Computed values

Sn2PdTeS4Se [P1] by rev-vdW-DF2 (remark: doubtful: it includes the strain energy of another functional's geometry) → formation enthalpy -0.38 eV per atom
Ag2LiInBr2Cl4 [P1], on the lattice of Na2LiInBr2Cl4 by r²SCAN+D4 → average high-frequency dielectric constant 3.454, long-wavelength index of refraction (isotropic average) 1.858
LaAuO3 [P2_1/m] by PBEsol0 → calculated energy band gap 4.05 eV
TiZnGe [P-6m2] by SevenNet-l3i5 (machine-learned potential) → formation enthalpy -0.28 eV per atom
CsAg2YCl6 [R-3] by HSE06 → calculated energy band gap 4.68 eV
W3Fe [Cmmm] by r2SCAN → net spin moment 0.58 μB per atom
ZrPd2Ag [I4/mmm] by r²SCAN+SOC → formation enthalpy -0.58 eV per atom
Mg2SiO4 [P-3m1], (0001)-plane biaxial strain: +1% by r2SCAN → unit-cell parameter a 5.984 Å, c-axis length 4.757 Å, mass density 3.167 g/cc, mean NN distance 1.772 Å, shortest Si nearest-neighbour distance 1.616 Å, first-shell Si bond distance (max.) 1.658 Å [measured: unstrained Mg2SiO4 (forsterite, Pnma): density 3.2 g/cm³ (specific gravity)]
MgIn2GeO6 [R-3] by HSE06 → calculated smallest valence-to-conduction band gap at the same k-point 3.742 eV
LiO [P4_2/mnm], uniaxially strained by -1.6% along [100] by r2SCAN → volume 9.6 Å³ per atom [measured: unstrained LiO (P63/mmc): volume 8.47 Å³/atom (diffraction)]
K2CdSnS4 [I-42m], pressure: 3 GPa by HSE06 → calculated smallest valence-to-conduction band gap at the same k-point 3.367 eV
CeSnO4 [P4/mmm], (001)-plane biaxial strain: -1.5% by PBEsol → volume 11.9 Å³ per atom
Mg3HfTi2N6 [C2/m] by LAK → calculated smallest valence-to-conduction band gap at the same k-point 1.942 eV
ordered Ta0.5Nb0.5Ru3 [P4/mmm] by r2SCAN → phonon-induced electrical resistivity parallel to the basal plane at 300 K 13.80 uOhm cm, phonon-limited resistivity along the c axis at 300 K 14.02 uOhm cm, total EPC strength λ 0.777, conduction-electron mean free path at 300 K 4.816 nm
Mg2RhAl3 [P6_3/mmc] by WC → DOS within ~0.4 eV of EF 0.382 states/eV per atom
BaHfAs2 [R-3m] by PBEsol → volume 25.5 Å³ per atom
Ga2AlP3 [I-4m2], (001)-plane biaxial strain: -0.75% by PET-OMat-S (machine-learned potential) → elastic strain energy 0.963 meV atom⁻¹, average in-plane stress (σxx + σyy)/2 (tensile > 0) -0.993 GPa
Ba2PtAgN [P4/mmm] by HSE06 → C33 233.6 GPa, C44 21.01 GPa, Poisson's ratio (Voigt–Reuss–Hill average) 0.285, vL (polycrystal) 3.563 km/s, transverse wave speed cT in a polycrystalline solid 1.953 km/s, Debye temperature from elastic constants 219.1 K
Ba2Pt2Zn [Immm] by HSE06 → calculated energy band gap 0.00 eV
FrCs2K3Br6 [C2/m] by PET-MAD-S 1.6 (machine-learned potential) → arithmetic mean of the Voigt and Reuss shear moduli 6.79 GPa, aggregate Young's modulus Y (VRH) 17.12 GPa, maximum phonon frequency at Γ (simulation cell) 116.6 cm-1, mixing energy relative to FrKBr2 and CsKBr2 in the R-3m structure -3.602 meV atom⁻¹, Poisson's ratio (Voigt–Reuss–Hill average) 0.260, vL (polycrystal) 2.443 km/s
CaNbO3 [R3c] by PBEsol (remark: without LO-TO splitting) → highest phonon wavenumber at q = 0 (without LO–TO splitting) 715 cm-1
TiGeO4 [I-4m2], -1% biaxial strain in the (001) plane by LDA → calculated energy band gap 2.43 eV
Fe2Ga2S5 [P-3m1], uniaxially strained by +1.2% along [11-20] by rMS-RPBEl (remark: not the ground state) → net spin moment 0.89 μB per atom
Rh2Cu3 [I4/mmm], pressure: 8 GPa by r2SCAN → volume 12.1 Å³ per atom